Ga2Al2Se3S (P3m1) (at 6 GPa) was studied in LDA, where its mean atomic volume equals 20.4 Å3/atom. Within HSE06@PBE, rhombohedral LuYAl2O6 (R32) is found to have a calculated minimum direct band gap of 7.300 eV. In3GaAs4 (P-43m) was studied in SevenNet-0 (machine-learned potential), where its min. optical phonon freq. at Γ (imag. as negative) equals 61.80 cm-1. monoclinic ordered CrW0.5Mo0.5N2 (Cm) was studied in PET-OMat-S (machine-learned potential), where its bulk modulus B0 equals 311 GPa. Within PBE, Y2In2AlN5 (Imm2) (at 6 GPa) is found to have a cell length a of 3.269 Å, a unit-cell parameter b of 4.733 Å, a lattice parameter c of 16.18 Å, a density of 6.692 g/cm3, an average nearest-neighbor distance ⟨dNN⟩ of 2.249 Å and a d_min(In–first shell) of 2.239 Å. tetragonal MnCoNi6 (P4/mmm) was studied in optB88-vdW, where its density of states at the Fermi energy equals 1.247 states/eV per atom, its degree of spin polarisation around EF equals -61.45 % and its largest single-site spin moment (m_max) equals 3.234 μB. VW2MoSi8 (P4/mmm) was studied in LDA, where its calculated band gap Eg equals 0.00 eV. Within PBE, B2 RuHf (remark: without LO-TO splitting) is found to have an ω_max(Γ) of 163 cm-1. tetragonal ordered Mg0.5Zn2.5Sb2 (P-42m) (P = 3 GPa) was studied in PBE, where its cell length a equals 6.226 Å, its lattice parameter c equals 6.424 Å, its density equals 5.590 g/cm3, its average nearest-neighbor distance ⟨dNN⟩ equals 2.703 Å, its d_min(Zn–first shell) equals 2.670 Å and its d_max from Zn to its first coordination shell equals 2.737 Å. Within revPBE, tetragonal PbSn4S5 (I4/mmm) (remark: doubtful: it includes the strain energy of another functional's geometry) is found to have a heat of formation of -0.37 eV per atom. Within PBE+U, monoclinic EuAgSbS3 (P21/c) is found to have a mean atomic volume of 25.4 Å3/atom. trigonal ordered In0.5Ga0.25Al0.25N (P3m1) was studied in PBE, where its single-crystal elastic constant C33 equals 294.8 GPa and its single-crystal elastic constant C44 equals 58.32 GPa. Within r2SCAN, hexagonal Ti2Al3C4 (P63/mmc) (lattice parameters set to Zr2Al3C4 values) is found to have a DOS within ~0.4 eV of EF of 0.178 states/eV per atom. Within PBE, B1 AlN (remark: without LO-TO splitting) is found to have an ω_max(Γ) of 451 cm-1. As measured, AlN (F-43m) has a highest zone-centre phonon of 646 cm⁻¹ (film, infrared spectroscopic ellipsometry). Within LDA, Sn2S2SeTe (P3m1) (-1.5% uniaxial strain along [0001]) is found to have a DOS within ~0.4 eV of EF of 0.283 states/eV per atom. hexagonal TiSiC2 (P63mc) was studied in LDA, where its CBM effective mass equals 0.67 m_e. PdPtGeSi (Pm) was studied in PBEsol, where its cell length a equals 5.643 Å, its unit-cell parameter b equals 3.593 Å, its lattice parameter c equals 6.079 Å, its density equals 10.84 g/cm3, its average nearest-neighbor distance ⟨dNN⟩ equals 2.447 Å and its lattice parameter β (conventional cell) equals 90.41 deg. orthorhombic Fe4Co (Fmmm) was studied in MACE-MPA-0 (machine-learned potential), where its mean atomic volume equals 11.8 Å3/atom. trigonal GaAl2PAs2 (P3m1) (P = 6 GPa) was studied in PBEsol, where its mean atomic volume equals 20.5 Å3/atom. Within PBE, Cs6S2ICl (P-6m2) is found to have a heat of formation of -1.23 eV per atom. alpha-Ti (+1% equibiaxial strain in (0001)) was studied in MEAM (force field), where its E_strained − E_unstrained equals 2.200 meV atom⁻¹ and its mean in-plane normal stress in the tension-positive convention equals 1.990 GPa. trigonal ordered Ta0.5Nb0.5C (P3m1) was studied in PET-OMAD-S (machine-learned potential), where its min. optical phonon freq. at Γ (imag. as negative) equals 67.71 cm-1. rhombohedral Fe2Co2Pd (R3m) was studied in r2SCAN (remark: doubtful: two programs disagree under PBEsol), where its net magnetic moment μ equals 2.01 Bohr magnetons per atom. Within r2SCAN+rVV10, trigonal ordered W0.5Mo0.5SSe (P3m1) (+1.5% equibiaxial strain in (0001)) (remark: doubtful: it includes the strain energy of another functional's geometry) is found to have an E_strained − E_unstrained of -0.353 meV atom⁻¹. monoclinic PdP2 (C2/c) ((001) in-plane biaxial strain of +1.5%, no out-of-plane cell relaxation) was studied in PBE (remark: doubtful), where its calculated minimum direct band gap equals 0.779 eV. Within HSE06@PBE, rhombohedral perovskite CsGeCl3 (+0.75% equibiaxial strain in (0001)) is found to have a calculated band gap Eg of 2.84 eV. Within PBEsol, cubic CsAlS2 (Fd-3m) is found to have a density of 2.877 g/cm3, an average nearest-neighbor distance ⟨dNN⟩ of 2.690 Å, a cell length a of 10.11 Å and a mean distance between the sulfur site and the 2 closest atoms of 2.189 Å. tetragonal BaO (P4/nmm) was studied in r2SCAN, where its CBM effective mass equals 0.79 m_e. Measurements on BaO (phase not stated) find an electron mass of 0.59 m_e (600 K, Hall mobility). rhombohedral ordered InGa0.5Al0.5O3 (R3) was studied in PBE, where its heat of formation equals -1.95 eV per atom. rhombohedral ordered RuGe0.75Si0.25 (R3) was studied in SCAN, where its heat of formation equals -0.45 eV per atom. Within PBEsol, rutile NbO2 (P42/mnm) is found to have a density of states at the Fermi energy of 0.516 states/eV per atom. Within PBEsol, an ultrathin sheet of ordered In0.5Ga0.5S (+3% in-plane uniaxial strain perpendicular to the shortest lattice vector) is found to have a calculated band gap Eg of 1.68 eV.